Simulation summary

According to PET-OMat-S (machine-learned potential), the (001) surface of TbAgTe2 in P-421m (9.4 Å film) (remark: not the ground state) has a surface energy of 0.2 J/m².
According to MS-PBEl, AgPrSb2 in No. 129 has a density of states within about 0.2 eV of the Fermi level of 0.475 states/eV per atom, a spin polarisation near the Fermi level of 34.85 % and a largest spin moment on one atom of 1.950 μB. Experiment gives AgPrSb2 (P4/nmm) an ordered moment of 2.95 μB (for Pr, give or take 0.1, at 1.4 K, by neutron diffraction, on a powder).
According to PBEsol, the (100) face of Pt7ZrGe2 in No. 139 (8.0 Å film) has a density of states within about 0.2 eV of the Fermi level of 0.473 states/eV per atom.
At the PBEsol level, the (001) face of RhIr2La4 in No. 12 (12.6 Å film) shows a work function of 2.8 eV.
At the LDA level, a neutral B_i center in NiCo3Ru2 in No. 6 (36-atom cell) shows a density of states within about 0.4 eV of the Fermi level of 1.353 states/eV per atom, a spin polarisation near the Fermi level of -10.16 %, a net spin moment of the cell of 23.97 μB and a largest spin moment on one atom of 1.593 μB.
At the sX-LDA level, a two-dimensional (2D) nanosheet of RhInBr6 in No. 5 (2 layers) shows a computed smallest direct gap of 3.111 eV.
According to r²SCAN+rVV10, Lu2BaO4 in No. 227 has an energy of formation of -3.6 eV per atom.
At the PBEsol level, the (010) face of SrBa2S3 in No. 71 (9.3 Å film) shows an electron affinity of 2.2 eV.
According to r²SCAN+SOC, the (100) face of Al2Ga2Mg in No. 139 (10.3 Å film) has a work function of 4.4 eV.
At the LDA level, the (010) face of BiMnCa2O6 in No. 12 (8.3 Å film) (remark: not the ground state) shows a net moment of 0.3 μB per atom.
At the PBEsol level, the (100) face of RhZnLaGe2 in No. 119 (8.3 Å film) shows a work function of 3.6 eV.
According to optB88-vdW, the (110) face of ZnZr5 in No. 123 (8.9 Å film) (remark: doubtful: it includes the strain energy of another functional's geometry) has a surface energy of 1.6 J/m².
At the r2SCAN level, a neutral Mn vacancy in VCr2Mn in F-43m (32-atom cell) (remark: doubtful) shows a mean outward shift of the defect site's first shell of neighbours of -0.014 Å and a largest shift of a host atom of 0.040 Å.
According to HSE06, the (001) face of CuIrCa4 in No. 15 (8.0 Å film) (remark: doubtful: it includes the strain energy of another functional's geometry) has a surface energy of 0.7 J/m².
At the optB88-vdW level, BaAgHgGa3 in P63/mmc (remark: doubtful: it includes the strain energy of another functional's geometry) shows an energy of formation of -0.2 eV per atom.
At the r2SCAN level, a Co_Mn center in Pd2PtMn in No. 123 (1 in 8) shows a density of states within about 0.4 eV of the Fermi level of 0.755 states/eV per atom, a spin polarisation near the Fermi level of -13.81 %, a net spin moment of the cell of 37.11 μB and a largest spin moment on one atom of 4.213 μB.
According to PET-OMat-S+D3(BJ) (machine-learned potential), a neutral Vac_In center (site 2 of 2) in In2S3 in No. 70 (40-atom cell, S-rich) has a defect formation energy of 3.1 eV.
According to r2SCAN, a Ge_Ru center in RuLaBa2O6 in No. 148 (1 in 4) (remark: not the ground state) has a net spin moment of the cell of 8 μB and a largest spin moment on one atom of 1.619 μB.
According to HSE06, the (110) face of NiCr4V5 in No. 123 (8.2 Å film) has a computed band gap of 0.0 eV.
According to HSE06, a neutral Bi_Zr center (4-fold site) in Bi2SnZr6 in No. 157 (27-atom cell) has a density of states within about 0.4 eV of the Fermi level of 0.453 states/eV per atom.
At the SevenNet-0 (machine-learned potential) level, CoIrNb in No. 194 (remark: without LO-TO splitting) shows a top optical phonon of 128 cm⁻¹.
According to PBEsol, the (001) surface of PdNi in C2/m (4.3 Å film) has a computed band gap of 0.0 eV.
According to vdW-DF3-opt2, the (001) face of Sn2AgAu in No. 11 (21.1 Å film) has a work function of 4.4 eV.
According to PBEsol, the (10-10) face of PtCoF6 in No. 148 (7.2 Å film) has a surface energy of 0.7 J/m².
At the HSE06 level, La2NSeF in No. 12 shows a shortest distance between two atoms of 2.335 Å.
According to r2SCAN, a Sr_In center in fluorite-type In2Au (1 in 16) has a density of states within about 0.4 eV of the Fermi level of 0.327 states/eV per atom.
According to r²SCAN+D3(BJ)-ATM, a Ti_Zn center (site 2 of 2) in α-V2Zn3O8 (1 in 6) has a net spin moment of the cell of 2 μB and a largest spin moment on one atom of 0.645 μB.
At the MS-PBEl level, a neutral Rh_La center in Rh4LaMg in No. 216 (24-atom cell) shows a density of states within about 0.4 eV of the Fermi level of 0.911 states/eV per atom.
According to SG4, a neutral Vac_Si center (next to 2 Co, 4 Hf and 3 Zr) in Co2ZrHf2Si3 in No. 63 (48-atom cell, from the pure elements) (remark: doubtful: it includes the strain energy of another functional's geometry) has a defect formation energy of 4.4 eV.
At the PBEsol level, the (11-20) face of SnSrO3 in No. 167 (8.6 Å film) shows an electron affinity of 4.8 eV.
At the r2SCAN level, Ta substituting for Ga in zinc-blende GaAs in F-43m (1 in 16) shows a substitution energy of 2.3 eV.
According to SOGGA, Sr4SbAsBr2 in No. 119 has a hole mass (harmonic mean over directions) of 0.402 m_e, a shear modulus (Hill average) of 18.94 GPa, a Young's modulus (Hill average) of 46.89 GPa, a highest zone-centre vibration of the computed cell of 165.8 cm⁻¹, an energy of mixing from Sr2SbBr and Sr2AsBr in the I41/amd structure of 7.710 meV/atom and a Poisson's ratio (Hill average) of 0.238.